| formula | space group | system | theory | remark | result | measured |
|---|---|---|---|---|---|---|
| In2Ga3P3Bi2 | R3m | - | DFT-PBEsol | - | electronic DOS in a window of about ±0.2 eV centered on the Fermi energy 0.144 states/eV per atom; G$_{Hill}$ 21.89 GPa; Hill-averaged Young's modulus 57.96 GPa; C$_{11}$ 86.32 GPa; C$_{12}$ 38.86 GPa; C$_{13}$ 35.40 GPa | - |
| BaMg3O4 | Cmmm | - | vdW-DF-cx | - | volume 12.7 A^3/atom | - |
| Ti2N2S | P-3m1 | - | DFT (LDA) | - | volume 11.6 A^3/atom | - |
| ZnFe$_{6}$Ge | #123 | biaxial ε$_{∥}$ = -1.6%, (001) plane | SevenNet-0 (machine-learned potential) | - | strain energy per atom 2.814 meV/atom; avg. in-plane stress (+ = tension) -2.391 GPa | - |
| RuCo$_{3}$GeSi$_{3}$ | #146 | - | DFT-PBEsol | - | formation enthalpy -0.57 eV atom⁻¹ | - |
| BaMg2SbBi | P3m1 | - | MS-B86bl | - | CBM effective mass 0.32 mₑ | - |
| Cu$_{2}$MgGeTe$_{3}$Se | #8 | - | DFT (r2SCAN) | - | volume 26.9 A^3/atom | - |
| TaCu$_{3}$Se$_{3}$Te | #160 | - | DFT-PBEsol | - | volume 22.7 A^3/atom | - |
| GaIn$_{3}$PSb$_{3}$ | #6 | - | SOGGA | - | G$_{Hill}$ 22.06 GPa; Hill-averaged Young's modulus 57.72 GPa; ν$_{VRH}$ 0.308; theoretical Vickers hardness (H$_{v}$, empirical model) 3.331 GPa; polycrystalline longitudinal sound velocity 3.786 km/s; transverse sound velocity v$_{t}$ of the polycrystalline aggregate 1.994 km/s | - |
| Ni$_{4}$Pt$_{4}$FeMn | #10 | - | SevenNet-0 (machine-learned potential) | not the ground state | volume 13.4 A^3/atom | - |
| Cu$_{8}$Co | #139 | - | DFT (r2SCAN) | - | formation enthalpy 0.05 eV atom⁻¹ | - |
| PdPtTa$_{2}$ | #38 | - | hybrid DFT (HSE06) | without LO-TO splitting | highest Γ-point phonon frequency 207 cm⁻¹ | - |
| Zn$_{4}$Hg$_{2}$S$_{3}$Se$_{3}$ | #156 | uniaxial strain ε = +2% along [0001] | PET-OMAD-S (machine-learned potential) | - | volume 22.9 A^3/atom | - |
| Zn$_{2}$HgCdS$_{4}$ | #82 | constrained to the CdHgZn$_{2}$Se$_{4}$ lattice | Stillinger-Weber (force field) | without LO-TO splitting | highest Γ-point phonon frequency 397 cm⁻¹ | - |
| MnCoNi4 | Pmm2 | at 20 GPa | DFT (r2SCAN) | without LO-TO splitting | highest Γ-point phonon frequency 328 cm⁻¹ | - |
| B$_{6}$P$_{2}$AsSb$_{3}$ | #156 | - | SevenNet-l3i5 (machine-learned potential) | - | formation enthalpy 0.16 eV atom⁻¹ | - |
| InAl5As3Sb3 | P3m1 | -1.5% biaxial strain in the (11-20) plane | PET-OMAD-S (machine-learned potential) | - | volume 26.3 A^3/atom | - |
| SrPtWO6 | P312 | - | DFT-PBEsol | - | volume 14.1 A^3/atom | - |
| Cd3Mg2S5 | I-4m2 | - | PET-OMAD-S (machine-learned potential) | - | formation enthalpy -0.95 eV atom⁻¹ | - |
| L10 CuAu | - | uniaxial strain ε = -1.6% along [001] | N12 | doubtful: the k-mesh, or the interpolation on it, may be too coarse | strain energy per atom 0.959 meV/atom; uniaxial stress σ (positive in tension) -0.537 GPa | - |
| K3O4Cl | I4/mmm | - | DFT-PBEsol | - | volume 20.4 A^3/atom | - |
| Ga$_{2}$ZnCu$_{2}$Se$_{5}$ | #8 | - | r²SCANh | - | volume 22.0 A^3/atom | - |
| Zn$_{2}$HgSSe$_{2}$ | #156 | - | DFT-PBEsol | - | lowest zone-centre optic mode frequency (negative when imaginary) 26.68 cm⁻¹ | - |
| AgCu$_{5}$ | #216 | - | WC | - | formation enthalpy 0.13 eV atom⁻¹ | - |
| NbTaS$_{2}$ | #162 | - | hybrid DFT (HSE06) | - | K$_{0}$ 210 GPa | - |
| Ag2ZnSiS2Te2 | C2 | - | DFT-PBEsol | doubtful | hole conductivity effective mass (directional harmonic mean) 0.305 mₑ | - |
| Hg$_{3}$SnS$_{4}$ | #215 | - | DFT-PBEsol | - | G$_{Hill}$ 2.67 GPa; Hill-averaged Young's modulus 7.88 GPa; C$_{11}$ 61.71 GPa; C$_{12}$ 49.28 GPa; C$_{44}$ 1.39 GPa | - |
| wurtzite CdS | #186 | uniaxial strain ε = +2% along [0001] | PET-OMAD-S (machine-learned potential) | - | volume 24.9 A^3/atom | unstrained CdS (P63mc): volume 25.12 Å³/atom (diffraction) |
| CuMgSrSi$_{2}$ | #119 | - | DFT (LDA) | - | volume 18.6 A^3/atom | - |
| Au3In | Pmmn | -3% uniaxial strain along [001] | hybrid DFT (HSE06) | without LO-TO splitting | highest Γ-point phonon frequency 147 cm⁻¹ | - |
| ZrHf$_{2}$SeTe$_{5}$ | #156 | - | rVV10 | - | electronic DOS in a window of about ±0.2 eV centered on the Fermi energy 0.257 states/eV per atom; G$_{Hill}$ 19.63 GPa; Hill-averaged Young's modulus 48.35 GPa; C$_{11}$ 76.64 GPa; C$_{12}$ 16.66 GPa; C$_{13}$ 13.67 GPa | - |
| AgLi$_{4}$Cl$_{5}$ | #160 | uniaxial strain ε = +1% along [1$\bar{1}$00] | GW (G0W0 from PBEsol) | - | calculated electronic band gap 4.91 eV | - |